BaAsH (No. 160) by PET-MAD-S 1.6 (machine-learned potential) (remark: without LO-TO splitting) → top zone-centre optical mode 2029 1/cm
hafnium zirconate (No. 115), +3% shear deformation between [001] and [110] by HSE06+BSE → exciton binding energy (lowest direct state) 0.441 eV, lowest optically allowed excitonic transition energy 5.641 eV, 589 nm refractive index with excitonic contributions included 2.305
CsLi₂Bi (No. 59) by DFT (LDA) (remark: doubtful: it includes the strain energy of another functional's geometry) → ΔEf -0.55 eV/atom
Co₉Ni₂Ir (No. 189) by DFT-r2SCAN → ΔEf -0.02 eV/atom
Li₂CrOBr₅ (No. 8) by PET-OMat-S (machine-learned potential) → bulk modulus B0 10 GPa
Ga5As3Se3 (Pmm2) by DFT-PBEsol → direction-averaged hole mass mh (harmonic mean) 0.408 m0, arithmetic mean of the Voigt and Reuss shear moduli 27.21 GPa, polycrystalline Young's modulus (Hill) 68.50 GPa, Poisson's ratio (Voigt–Reuss–Hill average) 0.259, aggregate compressional wave velocity VP 4.026 km s⁻¹
BeCdHg3S5 (R3m) by DFT-HSE06 → mass density 6.259 g/cm³, average distance from each atom to its closest neighbor 2.404 Å, lattice constant a 4.023 Å, unit-cell parameter c 50.16 Å, average distance from the Be site to its 4 nearest neighbors 2.304 Å
dimagnesium silicate (No. 164), +1.5% biaxial strain parallel to (0001) by DSH → calculated direct band gap 8.658 eV [experiment: unstrained Mg2SiO4 (forsterite, olivine, Pnma): band gap 8.8 eV (approximate)]
Eu₂Cu₂SiGe (No. 187), in the Ca₂Cu₂SiGe lattice by HISS (remark: doubtful: it relaxed to a cell whose proportions differ from the given one's by over 8%) → total magnetic moment per atom 2.31 μB per atom
CoAl₄ (No. 166) by DFT-r2SCAN → DOS near EF (about ±0.2 eV) 0.418 states/eV per atom, electron spin polarization in an energy window around EF -23.61 %, largest local magnetic moment (spin contribution) 1.057 μB
CaZnIn (No. 139) by DFT-r2SCAN → mass density 4.886 g/cm³, average distance from each atom to its closest neighbor 2.948 Å, lattice constant a 4.472 Å, unit-cell parameter c 14.97 Å, average distance from the Zn site to its 8 nearest neighbors 2.982 Å
orthorhombic VIr by DFT-r2SCAN → lattice constant a 5.747 Å, b-axis lattice constant 6.737 Å, unit-cell parameter c 2.816 Å, mass density 14.81 g/cm³, average distance from each atom to its closest neighbor 2.490 Å [experiment: a = 5.791, b = 6.756, c = 2.796 Å (diffraction, on the paper's own axes)]
Si7C (Amm2) by DFT-HSE06 (remark: without LO-TO splitting) → top zone-centre optical mode 651 1/cm
In₃AlP₄ (No. 160) by DFT-r2SCAN → mass density 4.216 g/cm³, average distance from each atom to its closest neighbor 2.480 Å, lattice constant a 4.098 Å, unit-cell parameter c 40.23 Å, average distance from the P site to its 4 nearest neighbors 2.512 Å
Ta4Zr (P-1) by MACE-MPA-0 (machine-learned potential) → volume 19.2 Å^3/atom
lanthanum sulfofluoride (No. 187) by B1WC (remark: doubtful: it includes the strain energy of another functional's geometry) → energy relative to the P4/nmm phase 68.47 meV per atom
MgNiP (P-6m2) by DFT-HSE06 → DOS near EF (about ±0.2 eV) 0.310 states/eV per atom, mean Fermi speed 8.855 10⁵ m/s
Sr₄ZnTl (No. 123) by SG4 → calculated VBM–CBM gap 0.00 eV
V₃Al (No. 223) by DFT (LDA) → calculated VBM–CBM gap 0.00 eV [experiment: band gap 0 eV (A15, a metal, no gap)]
Nb₄CN (No. 12) by PET-OMat-S (machine-learned potential) → bulk modulus B0 211 GPa
Ba₃MgGe₂ (No. 224) by PET-OMAD-S (machine-learned potential) → volume 37.4 Å^3/atom
Ag₃Co₃Se₅S (No. 8) by DFT-r2SCAN (remark: doubtful: the gap is so narrow that the bands may be crossed or inverted) → calculated VBM–CBM gap 0.14 eV
CaLa₂TiO₆ (No. 146) by PBE0 → calculated VBM–CBM gap 6.00 eV
Mg4Zn3Ga (P4/mmm) by MS-B86bl → DOS near EF (about ±0.2 eV) 0.323 states/eV per atom